Computed values

* C$_4$H$_{10}$Br$_2$CuN$_{10}$ [P$\bar{1}$], at 8 GPa: r2SCAN+D3(BJ) lattice constant a 4.730 Å, lattice constant b 5.924 Å, lattice constant c 8.642 Å, density 3.030 g/cm³, mean distance to the nearest neighbour 1.272 Å, shortest distance from H to its first shell of neighbours 1.021 Å; vs measured: C4H10Br2CuN10 (P-1): a = 5.222, b = 6.508, c = 9.117 Å (295 K, X-ray powder diffraction, on the paper's own axes)
* RuCu$_5$ [Cmmm], at 5 GPa: PBEsol lattice constant a 3.639 Å, lattice constant b 10.49 Å, lattice constant c 3.609 Å, density 10.09 g/cm³, mean distance to the nearest neighbour 2.492 Å, mean distance from the Ru site to its 12 nearest neighbours 2.547 Å
* C$_{16}$H$_{22}$N$_2$O$_4$S [P1], at 2 GPa: rVV10 lattice constant a 4.966 Å, lattice constant b 5.498 Å, lattice constant c 15.07 Å, density 1.510 g/cm³, mean distance to the nearest neighbour 1.153 Å, shortest distance from H to its first shell of neighbours 1.025 Å; vs measured: C16H22N2O4S (P1): a = 5.207, b = 5.876, c = 15.339 Å (single crystal, 173 K, single-crystal X-ray diffraction, on the paper's own axes)
* Ir$_3$Co$_4$Rh [P4mm], at 3 GPa: r2SCAN lattice constant a 2.702 Å, lattice constant c 13.70 Å, density 15.19 g/cm³, mean distance to the nearest neighbour 2.530 Å, shortest distance from Ir to its first shell of neighbours 2.584 Å, longest distance from Ir to its first shell of neighbours 2.702 Å
* Na$_3$PuO$_4$ [Fmmm], +3.6% biaxial strain in the (001) plane: PBEsol lattice constant a 6.835 Å, lattice constant b 9.945 Å, lattice constant c 12.93 Å, density 5.700 g/cm³, mean distance to the nearest neighbour 2.211 Å, shortest distance from Na to its first shell of neighbours 2.381 Å; vs measured: Na3PuO4 (Fmmm): a = 6.651 Å (295 K, powder XRD, on the paper's own axes)
* Ni$_3$In$_2$Se$_2$ [R$\bar{3}$m], -0.5% uniaxial strain along [1-100]: PBEsol lattice constant a 5.332 Å, lattice constant c 14.10 Å, density 8.060 g/cm³, mean distance to the nearest neighbour 2.403 Å, shortest distance from Ni to its first shell of neighbours 2.271 Å, longest distance from Ni to its first shell of neighbours 2.271 Å; vs measured: unstrained Ni3In2Se2 (R-3m): a = 5.416, c = 14.202 Å (powder X-ray diffraction)
* C$_3$BrN [P2$_1$/m]: HSE06+D3 lattice constant a 5.214 Å, lattice constant b 6.453 Å, lattice constant c 6.098 Å, density 2.110 g/cm³, mean distance to the nearest neighbour 1.300 Å, β of the conventional cell 94.53 °
* BaAs2O6 [C2/c]: r2SCAN lattice constant a 7.368 Å, lattice constant b 17.84 Å, lattice constant c 4.999 Å, density 4.963 g/cm³, mean distance to the nearest neighbour 1.856 Å, β of the conventional cell 128.7 °
* Ti$_2$TaMoC$_3$ [P$\bar{1}$], -0.5% biaxial strain in the (010) plane: r2SCAN lattice constant a 5.302 Å, lattice constant b 6.155 Å, lattice constant c 6.124 Å, density 8.302 g/cm³, mean distance to the nearest neighbour 2.103 Å, shortest distance from C to its first shell of neighbours 2.084 Å
* Fe$_7$GaAl$_4$ [P$\bar{3}$m1]: r2SCAN lattice constant a 4.136 Å, lattice constant c 10.19 Å, density 6.252 g/cm³, mean distance to the nearest neighbour 2.466 Å
* USb [Fm-3m]: PBEsol lattice constant a 6.092 Å, density 10.57 g/cm³, mean distance to the nearest neighbour 3.046 Å; vs measured: a = 6.191 Å (300 K), density 9.98 g/cm³ (NaCl type)
* W$_5$Mo [C2/m], +2.4% biaxial strain in the (100) plane: r2SCAN lattice constant a 9.900 Å, lattice constant b 3.248 Å, lattice constant c 6.496 Å, density 17.09 g/cm³, mean distance to the nearest neighbour 2.774 Å, shortest distance from Mo to its first shell of neighbours 2.773 Å
* Co$_4$NiPt$_4$Cu [Cm], at 3 GPa: PBEsol lattice constant a 15.79 Å, lattice constant b 2.642 Å, lattice constant c 6.173 Å, density 15.15 g/cm³, mean distance to the nearest neighbour 2.477 Å, shortest distance from Ni to its first shell of neighbours 2.518 Å
* Cs$_2$KVF$_7$ [P4/mbm]: PBE+U lattice constant a 8.510 Å, lattice constant c 6.261 Å
* Pt3Ni5 [R3m], no spin: r2SCAN lattice constant a 2.658 Å, lattice constant c 49.43 Å, density 14.48 g/cm³, mean distance to the nearest neighbour 2.505 Å
* ordered MnGa$_{0.5}$Al$_{0.5}$ [P4/mmm]: PBEsol lattice constant a 2.963 Å, lattice constant c 5.625 Å, density 6.948 g/cm³, mean distance to the nearest neighbour 2.513 Å
* Ag$_4$CuAuV$_2$Te$_8$ [I$\bar{4}$m2]: r2SCAN lattice constant a 9.045 Å, lattice constant c 12.15 Å, density 6.064 g/cm³, mean distance to the nearest neighbour 2.624 Å
* Ni$_9$InSn$_2$ [P4/mmm]: PBEsol lattice constant a 3.680 Å, lattice constant c 11.03 Å, density 9.786 g/cm³, mean distance to the nearest neighbour 2.591 Å
* carbon diselenide [P4$_2$/mnm], at 2 GPa: HSE06+D3 lattice constant a 5.206 Å, lattice constant c 5.856 Å, density 3.556 g/cm³, mean distance to the nearest neighbour 1.681 Å, shortest distance from Se to its first shell of neighbours 1.681 Å, longest distance from Se to its first shell of neighbours 1.681 Å
* carbon ditelluride [Pbcn], at 1 GPa: r2SCAN+D3(BJ) lattice constant a 6.317 Å, lattice constant b 8.036 Å, lattice constant c 7.412 Å, density 4.717 g/cm³, mean distance to the nearest neighbour 1.903 Å, shortest distance from C to its first shell of neighbours 1.903 Å
* PtPd$_2$Au [P4/mmm]: r2SCAN lattice constant a 2.810 Å, lattice constant c 7.903 Å, density 16.09 g/cm³, mean distance to the nearest neighbour 2.776 Å, shortest distance from Pd to its first shell of neighbours 2.764 Å, longest distance from Pd to its first shell of neighbours 2.841 Å
* Sr$_4$Cr$_3$O$_{10}$ [I4/mmm], +1.6% biaxial strain in the (001) plane: r2SCAN (remark: not the ground state) lattice constant a 3.899 Å, lattice constant c 27.20 Å, density 5.355 g/cm³, mean distance to the nearest neighbour 2.065 Å, shortest distance from O to its first shell of neighbours 1.833 Å, longest distance from O to its first shell of neighbours 1.950 Å
* Na$_4$SrTe$_2$F$_2$ [P4/mmm], at 1 GPa: r2SCAN+D3(BJ) lattice constant a 4.513 Å, lattice constant c 12.02 Å, density 3.206 g/cm³, mean distance to the nearest neighbour 2.580 Å, shortest distance from Sr to its first shell of neighbours 3.191 Å, longest distance from Sr to its first shell of neighbours 3.191 Å
* BNH2 [P43212], at 1 GPa: r2SCAN+D3(BJ) lattice constant a 5.151 Å, lattice constant c 15.28 Å, density 1.319 g/cm³, mean distance to the nearest neighbour 1.099 Å, shortest distance from H to its first shell of neighbours 1.008 Å, longest distance from H to its first shell of neighbours 1.193 Å; vs measured: BNH2 (tetragonal, P41212) at ambient pressure: density 1.115 g/cm³ (115 K, calculated from lattice parameters); BNH2 (P43212) at ambient pressure: a = 5.463, c = 16.315 Å (diffraction)
* Ba$_2$InP$_2$ [Cmc2$_1$]: r2SCAN lattice constant a 4.332 Å, lattice constant b 16.54 Å, lattice constant c 9.051 Å, density 4.624 g/cm³, mean distance to the nearest neighbour 2.865 Å
* C6H14O5 [C2], at 6 GPa: r2SCAN+D3(BJ) (remark: doubtful) lattice constant a 10.29 Å, change in volume -16.83 %; vs measured: C6H14O5 (C2): a = 10.675, b = 7.35, c = 5.197 Å (on the paper's own axes)
* Ni2Ge [P63/mmc]: r2SCAN lattice constant a 3.980 Å, lattice constant c 5.037 Å, density 9.134 g/cm³, mean distance to the nearest neighbour 2.371 Å; vs measured: a = 3.95, c = 5.04 Å (NiAs type)
* Freon 13 [Cmc2$_1$]: HSE06+D3 (remark: doubtful: two programs disagree under rev-vdW-DF2) lattice constant a 7.281 Å, lattice constant b 9.703 Å, lattice constant c 4.781 Å
* Cu$_2$Bi$_2$HfO$_4$SeS [Cmcm]: r2SCAN lattice constant a 5.291 Å, lattice constant b 23.41 Å, lattice constant c 5.284 Å, density 9.119 g/cm³, mean distance to the nearest neighbour 2.309 Å
* Ga3Al2N2As3 [Cm]: r2SCAN lattice constant a 19.07 Å, lattice constant b 3.652 Å, lattice constant c 5.134 Å, density 4.971 g/cm³, mean distance to the nearest neighbour 2.106 Å, β of the conventional cell 105.4 °
* ordered CuGeS$_{0.5}$Se$_{1.5}$ [Cmmm]: r2SCAN lattice constant a 7.542 Å, lattice constant b 10.33 Å, lattice constant c 3.771 Å, density 6.119 g/cm³, mean distance to the nearest neighbour 2.567 Å
* PbSnZnSe$_3$ [Imm2]: r2SCAN lattice constant a 4.022 Å, lattice constant b 5.995 Å, lattice constant c 12.71 Å, density 6.805 g/cm³, mean distance to the nearest neighbour 2.750 Å